Nb$_{3}$Ga$_{2}$ (space group P4/mbm, tetragonal) | r²SCAN+rVV10 | theoretical density: 8.36 g/cm³ | energy relative to competing phases: -35 meV per atom | cohesive energy per atom: 5.74 eV atom⁻¹ | DOS at E$_{F}$: 0.36 per eV per atom
NiCu2 (space group P-3m1), (0001) surface | r2SCAN | vacuum work function: 4.94 eV
Ag$_{2}$HgGeTeS$_{3}$ (space group Cm, monoclinic), (010) facet | the study of adsorption in HSE06 (starting from r²SCAN+rVV10's structures) | hybrid-DFT (HSE06) adsorption energy for *H: 0.66 eV
Zr$_{8}$N$_{7}$ (space group C2/m, monoclinic), H interstitial | r2SCAN | H binding energy (one added atom): 0.36 eV | volume occupied by a single inserted H atom: -0.4 Å3 | net cell magnetic moment change ΔM for one added H atom: 0.00 μ_B
AgHg$_{2}$GaTe$_{4}$ (space group I$\bar{4}$2m, tetragonal), (001) facet | r²SCAN+rVV10 | electron affinity at the semilocal level: 4.72 eV | ionisation potential from a semi-local functional: 4.89 eV
SrAg$_{2}$In$_{2}$ (space group Pnma, orthorhombic), (013) facet | r2SCAN | vacuum work function: 3.56 eV
ZrPtSi (space group Pnma) | PBEsol | theoretical bandgap energy: 0.00 eV
zinc silicate-IV, Cu interstitial | the study of a defect (r²SCAN, against HSE06's band edges) | defect formation enthalpy at mid-gap E$_{F}$ under the growth conditions most favourable to the defect: 1.10 eV | ΔE$_{f}$ of the interstitial (E$_{F}$ at mid-gap, μ of the pure element): 1.10 eV
ZnXe₇I₈F₅₆ (space group C2/m) | r²SCAN+rVV10 | theoretical density: 4.35 g/cm³ | energy relative to competing phases: 26 meV per atom | cohesive energy per atom: 2.32 eV atom⁻¹
YScO2(O2) (space group Cm) | r2SCAN | formation enthalpy: -3.16 eV atom⁻¹
Mg2ZrO4 (space group C2/m), interstitial Ni | r²SCAN, against HSE06's band edges | depth of the donor charge transition level from the CBM: 0.74 eV | acceptor energy level E$_{A}$ measured from the top of the valence band: 4.86 eV | ionization energy of the deepest defect level, measured from the nearer band edge: 2.54 eV
Nd$_{6}$OsTe$_{2}$ (space group P$\bar{6}$2m, hexagonal) | r²SCAN+rVV10 | volume per atom: 28.9 Å³ per atom
Mn$_{2}$Ni$_{5}$Ge (space group Pbam, orthorhombic), neutral vacant Mn site | r2SCAN | change in net spin moment caused by a single vacancy: -4.95 μ_B
BiSbTeSe$_{2}$ (space group R3m, rhombohedral) | HSE06 | theoretical minimum vertical gap between the valence and conduction bands: 0.59 eV; vs expt.: BiSbTeSe2 (alloy, R-3m): band gap 0.26 eV (5 K, onset of infrared transmittance)
C40 niobium digermanide | r2SCAN | volume per atom: 16.2 Å³ per atom
NbPt (space group Pmma, orthorhombic) | r2SCAN | theoretical density: 14.67 g/cm³ | energy relative to competing phases: 18 meV per atom | cohesive energy per atom: 6.72 eV atom⁻¹ | DOS at E$_{F}$: 0.58 per eV per atom
germanium diarsenide (GeAs$_{2}$) (space group Pbam, orthorhombic) | HSE06 | theoretical bandgap energy: 1.30 eV; vs expt.: band gap 1.06 eV (orthorhombic GeAs2 type)
Sc$_{6}$O (space group R$\bar{3}$, rhombohedral), (11$\bar{2}$0) facet | r²SCAN+rVV10 | vacuum work function: 3.46 eV
PrBi7Zr6O24 (space group P1) | HSE06 (remark: 4f levels left out) | theoretical bandgap energy: 3.97 eV
NaMg$_{3}$Al$_{8}$ (space group P3m1, trigonal), (0001) facet | r2SCAN (remark: on the first side of (0001), nearest to Al and Mg) | activation barrier E$_{a}$ for dissociative adsorption of H$_{2}$(g) calculated with the r2SCAN functional: 0.847 eV | TS energy for H$_{2}$ bond scission calculated with the r2SCAN meta-GGA: 0.85 eV
La$_{2}$(CN$_{2}$)$_{3}$ (space group C2/c, monoclinic) | DD-r²SCANH with spin-orbit coupling | theoretical bandgap energy: 4.80 eV
Zr30Sn18Si5Sb (space group R-3m) | r2SCAN | bulk modulus B: 116 GPa
Li$_{6}$Mn$_{15}$O$_{32}$ (space group P$\bar{1}$, triclinic) | r²SCAN+U (remark: the magnetic order is undecided) | net magnetic moment μ: 0.34 μB per atom
barium metatantalate (BaTa$_{2}$O$_{6}$) (space group Pbam, orthorhombic) | HSE06 | theoretical minimum vertical gap between the valence and conduction bands: 5.08 eV; vs expt.: BaTa2O6 (tetragonal, P4/mbm): band gap 3.8 eV